Calculated properties

| Formula | Space group | System | Functional | Computed E_gap [eV] | lab value |
|---|---|---|---|---|---|
| ordered Cd0.8Hg0.2Te | I-4m2 | (100) face, 6.9 Å film | HSE06 | 2.0 | bulk Cd0.8Hg0.2Te (alloy, F-43m): band gap = 1.05 eV (300 K, optical transmission) |
| Co3AgAl4 | Im-3m | - | PBEsol+DMFT | 0.0 | - |
| RhPt2Pd8 | C2/m | (001) face, 17.7 Å film | HSE06 | 0.0 | - |
| WMnFeAl | F-43m | (110) face, 4.1 Å film | HSE06 | 0.0 | - |
| UO2F2 | R-3m | two-dimensional crystal, 2 layers | HISS+SOC | 6.0 | - |
| Au2Cu | I4/mmm | (001) face, 21.9 Å film | v2-sregTM | 0.0 | - |
| Cd3Hg2Se2Te3 | Cm | - | revM06 | 1.9 | - |
| SrRhGa3 | I4mm | (100) face, 10.8 Å film | HSEsol | 0.0 | - |
| LaY4As5 | C2/m | (110) face, 7.8 Å film | HSE06 | 0.9 | - |
| YbOBr | P4/nmm | - | r²SCAN+D4 | 0.0 | - |
| Pt2Ag | P21/m | - | HSE06 | 0.0 | - |
| Hf4C2SbAs | P-6m2 | (11-20) surface, 8.4 Å film | HSE06 | 0.0 | - |